DFT results

PNO [P-4] by LAK (remark: doubtful: it includes the strain energy of another functional's geometry) → energy of formation -1.25 eV/atom; vs experiment: PNO (alloy, I-42d): formation enthalpy = -371.7 kJ/mol (298 K, high-temperature solution calorimetry in sodium molybdate melt)
Y2SeS2 [C2/m] by r²SCAN → energy of formation -2.36 eV/atom
GeSeS [P2/m] by r2SCAN+SOC (remark: doubtful: it includes the strain energy of another functional's geometry) → energy of formation -0.20 eV/atom
BaPbTe2 [R-3m] by optB88-vdW → energy of formation -1.20 eV/atom
Y3Mg2Al [P4/mmm] by GGA-PBEsol → energy of formation -0.22 eV/atom
TaNbVSi6 [P2] by AM05 → energy of formation -0.64 eV/atom
Ca3Hf2ZrBi6 [C2/m] by GGA-PBEsol → energy of formation -0.53 eV/atom
IrAsTe [Pmn2_1] by LAK (remark: doubtful: it includes the strain energy of another functional's geometry) → energy of formation -0.46 eV/atom